Compound & Space group & Method & Remark & Pugh ratio (K/G) & v$_{l}$ [km/s] & v$_{t}$ [km/s] & Average sound velocity [km/s] & θ$_{Debye}$ [K] & κ$_{min}$ [W/(m K)] & observed \\
\hline
HfSc$_{2}$Ag$_{2}$S$_{6}$ & #162 & r2SCAN & - & 3.19 & 4.34 & 2.04 & 2.30 & 250 & 0.63 & - \\
PbAgAsS$_{3}$ & #14 & r2SCAN & - & 2.80 & 2.92 & 1.44 & 1.61 & 167 & 0.39 & - \\
Sr2Zn3Ga & Cm & r2SCAN & metallic, and in good metals electrons carry most of the heat & 1.73 & 3.69 & 2.11 & 2.34 & 243 & 0.53 & - \\
Ag$_{7}$MgSr$_{2}$ & #115 & r2SCAN & metallic, and in good metals electrons carry most of the heat & 4.39 & 3.21 & 1.34 & 1.52 & 158 & 0.40 & - \\
Fe$_{2}$CoSe$_{4}$ & #12 & r2SCAN & metallic, and in good metals electrons carry most of the heat & 1.78 & 2.99 & 1.69 & 1.88 & 208 & 0.49 & - \\
D022 Pd$_{3}$V & #139 & r2SCAN & metallic, and in good metals electrons carry most of the heat & 2.43 & 5.21 & 2.68 & 3.01 & 367 & 0.99 & longitudinal speed of sound = 5.14 km/s (by ultrasonic measurement, on a polycrystal), transverse speed of sound = 2.66 km/s (by ultrasonic measurement, on a polycrystal) \\
SrZrRh & P4/nmm & r2SCAN & metallic, and in good metals electrons carry most of the heat & 2.66 & 3.48 & 1.74 & 1.96 & 194 & 0.43 & - \\
Zn2RhO4 & P4122 & r2SCAN & - & 3.01 & 6.28 & 3.01 & 3.39 & 455 & 1.4 & - \\
Ca2NiIr4P3 & P-4m2 & r2SCAN & metallic, and in good metals electrons carry most of the heat & 3.04 & 5.03 & 2.40 & 2.70 & 320 & 0.86 & - \\
NiSiO3 & C2/c & r2SCAN+U & - & 2.07 & 7.03 & 3.81 & 4.26 & 574 & 1.7 & - \\
IrZrLa$_{2}$As$_{2}$O$_{2}$ & #115 & r2SCAN & metallic, and in good metals electrons carry most of the heat & 2.23 & 4.39 & 2.33 & 2.60 & 288 & 0.69 & - \\
C9H6EuN3O7 & #2 & r2SCAN+rVV10 & - & 2.14 & 4.12 & 2.21 & 2.47 & 337 & 1.0 & - \\
ZnPtIrHf & #119 & r2SCAN & metallic, and in good metals electrons carry most of the heat & 2.56 & 4.44 & 2.25 & 2.52 & 300 & 0.79 & - \\
Ni$_{3}$Nb$_{2}$Si & #194 & r2SCAN & metallic, and in good metals electrons carry most of the heat & 1.87 & 6.76 & 3.78 & 4.21 & 534 & 1.4 & - \\
CsCuRhF6 & Imma & r2SCAN & - & 4.04 & 3.95 & 1.70 & 1.92 & 229 & 0.65 & - \\
RuMo$_{4}$Nb$_{5}$ & #123 & r2SCAN & metallic, and in good metals electrons carry most of the heat & 2.69 & 6.00 & 2.99 & 3.36 & 392 & 1.0 & - \\